r²SCAN+rVV10 gives BPH6 in No. 146 a total magnetic moment per atom of 0.00 μB/atom.

r2SCAN meta-GGA gives SnTi6Pb2Sr3O18 in No. 8 a calculated E_gap of 1.94 eV.

Boltzmann equation in r²SCAN+rVV10 gives ordered Sc2Se0.5S2.5 in No. 47 (temperature: 300, grain: 20) an average lattice thermal conductivity at room temperature from the Boltzmann transport equation with r2SCAN of 9.26 W/m-K, a smallest principal value of the lattice thermal conductivity tensor at room temperature from the Boltzmann transport equation with r²SCAN of 5.65 W/m-K, a lattice thermal conductivity anisotropy ratio κ_max/κ_min at room temperature (BTE, r2SCAN) of 2.17, an average phonon broadening relative to mode frequency at room temperature from the BTE with the r2SCAN functional of 1.28 %, a coherence fraction κC/(κP + κC) at room temperature from r2SCAN BTE calculations of 2.23 % and an average lattice thermal conductivity at room temperature for a grain size of 20 nm (r2SCAN+rVV10) of 3.7 W/m-K.

r2SCAN meta-GGA gives MgBe2Se3 in Cc an a-axis lattice thermal conductivity at room temperature (r2SCAN, phonon BTE) of 20.03 W/m-K, a b-axis lattice thermal conductivity at room temperature from the Boltzmann transport equation with r2SCAN of 18.99 W/m-K, a κph ∥ c (300 K, BTE, r2SCAN) of 19.29 W/m-K, a phonon mean free path at 50% cumulative lattice thermal conductivity at room temperature (BTE, r2SCAN) of 153.3 nm, an isotope-pure κph at room temperature, averaged over directions (BTE, r2SCAN) of 21.54 W/m-K and a four-phonon contribution to the total scattering rate of heat-carrying phonons at room temperature (BTE, r2SCAN) of 6.3 %.

HSE06 hybrid DFT predicts that the beryllium iron fluoride BeFeF4 in No. 63 has a calculated E_gap of 4.31 eV.

r2SCAN meta-GGA predicts that MgRbBO3 in No. 198 has a total magnetic moment per atom of 0.00 μB/atom.

r2SCAN meta-GGA gives Th3As4 in I-43d (temperature: 300) a LTC in the direction of easiest heat flow at room temperature from the phonon Boltzmann equation at the r2SCAN level of 3.30 W/m-K, an isotope-pure κph at room temperature, averaged over directions (BTE, r2SCAN) of 3.30 W/m-K, a four-phonon contribution to the total scattering rate of heat-carrying phonons at room temperature (BTE, r2SCAN) of 3.8 %, a phonon mean free path at 50% cumulative lattice thermal conductivity at room temperature (BTE, r2SCAN) of 29.4 nm, an a-axis lattice thermal conductivity at room temperature (r2SCAN, phonon BTE) of 3.30 W/m-K and a b-axis lattice thermal conductivity at room temperature from the Boltzmann transport equation with r2SCAN of 3.30 W/m-K. When Th3As4 (I-43d) is measured, the thermal conductivity is 5.44 W/(m K).

HSE06 hybrid DFT predicts that NiS in P42/m has a calculated E_gap of 1.42 eV. Experimentally, NiS (hexagonal NiAs-type, low-temperature phase, P63/mmc) has a band gap of 0.15 eV (single crystal, optical reflectivity).

r2SCAN meta-GGA gives Ga3GeAs3 in No. 146 a total magnetic moment per atom of 0.00 μB/atom.

r2SCAN meta-GGA predicts that ThVN3 in C2/c has an atomic volume of 14.6 Å3/atom.

r2SCAN meta-GGA predicts that the calcium thorium phosphide CaTh3P3 in No. 221 has a D_calc of 7.17 g/cm^3, an energy above the lowest-energy combination of other phases of 236 meV atom⁻¹, a crystal binding energy relative to isolated atoms of 5.55 eV per atom and a total DOS at the Fermi energy of 0.58 per eV per atom.

r2SCAN meta-GGA gives the strontium iridium oxide SrIr2O7 in No. 74 a K0 of 113 GPa.

r2SCAN meta-GGA predicts that L12 scandium trialuminide in No. 221 has a formation enthalpy of -0.48 eV per atom. Measurements on ScAl3 (Pm-3m) find a formation enthalpy of -174 kJ/mol (L12 ordered cubic, 300 K).

HSE06 hybrid DFT gives the lanthanum platinum antimonide LaPtSb in No. 216 (temperature: 300) a c-axis lattice thermal conductivity at room temperature from the Boltzmann transport equation with HSE06 of 1.23 W/m-K.

the bands' velocities (r²SCAN, with PBEsol's spin-orbit correction) gives ScTe2 in Immm (spin-orbit: if heavy) a plasma frequency (r2SCAN, with any SOC correction) of 3.71 eV.

r2SCAN meta-GGA gives the thallium bismuth oxide TlBiO2 in No. 13 a D_calc of 8.62 g/cm^3, an energy above the lowest-energy combination of other phases of 17 meV atom⁻¹ and a crystal binding energy relative to isolated atoms of 3.57 eV per atom.